Computed values

HP1-SiS2 was studied in PET-OMat-S+D3(BJ) (machine-learned potential), where its mean atomic volume equals 22.3 Å³ per atom. Experiment gives SiS2 (I-42d) a volume of 21.34 Å³/atom (diffraction).
cubic pyrochlore Ca2Ta2O7 was studied in HSEsol, where its calculated minimum direct energy gap equals 3.715 eV.
Ag2AlGaSTe3 [P1] was studied in PBEsol, where its hole effective mass (harmonic mean over directions) equals 0.204 m_e.
Within r2SCAN, HfZrS3Te [P3m1, trigonal] is found to have an electronic DOS in a window of about ±0.2 eV centered on the Fermi energy of 0.188 states/eV per atom.
HfPdCu [I4mm] (-1% biaxial strain in the (110) plane) was studied in r²SCAN+D3(BJ)-ATM, where its mean atomic volume equals 15.6 Å³ per atom.
Ge3SeTe2 [Pmmn, orthorhombic] (+2% equibiaxial strain in (100)) was studied in r2SCAN, where its strain energy equals 2.816 meV atom⁻¹ and its average in-plane stress (tensile positive) equals 0.929 GPa.
Within MACE-MPA-0 (machine-learned potential), Pb3SiO [Pm-3m, cubic] is found to have a heat of formation of -0.12 eV per atom.
Within GLLB-SC, K4OBr2 [I4/mmm, tetragonal] is found to have a calculated Eg of 4.38 eV.
ZnCoO2 [Pmmm, orthorhombic] was studied in LDA+U, where its total magnetic moment per atom equals 0.00 μB/atom.
Within HSE06, CaZnOTe [P63mc] is found to have a calculated minimum direct energy gap of 2.534 eV.
monoclinic BaBiO3 [C2/m, monoclinic] ([001] axis strained uniaxially by +1.5%) was studied in PBEsol (remark: doubtful: the gap is so narrow that the bands may be crossed or inverted), where its calculated minimum direct energy gap equals 0.944 eV.
Within HSE06, WCo3Si5 [I-4m2, tetragonal] ((001) biaxial strain, ε∥ = +1.6%, ε⊥ = 0) is found to have an electronic DOS in a window of about ±0.2 eV centered on the Fermi energy of 0.197 states/eV per atom, a strain energy of 9.943 meV atom⁻¹ and an average in-plane stress (tensile positive) of 7.259 GPa.
Within PET-MAD-S 1.6+D3(BJ) (machine-learned potential), Hg3Zn3Se4Te2 [Cm, monoclinic] (-0.8% equibiaxial strain in (100)) is found to have a strain energy of 0.836 meV atom⁻¹ and an average in-plane stress (tensile positive) of -0.591 GPa.
Pb5S3Se2 [Immm, orthorhombic] was studied in PBE0, where its calculated minimum direct energy gap equals 1.046 eV.
Within EAM (force field), Fe2CoPd3Ni2 [R3m, rhombohedral] is found to have a minimum optical phonon frequency ω_min at the Γ point (imaginary modes negative) of 38.08 cm^-1.
C2H3InClN [P2_1/m, monoclinic] (at p = 0.5 GPa) was studied in optB86b-vdW, where its me* equals 0.08 m_e.